Computed values

With LDA, we obtain for YP6 [Pm-3m, no. 221] a volume of 24.3 A^3/atom.

With PBEsol, we obtain for LaZn [Pm-3m, no. 221] a volume of 25.1 A^3/atom. When it is measured, the volume is 26.37 Å³/atom (diffraction).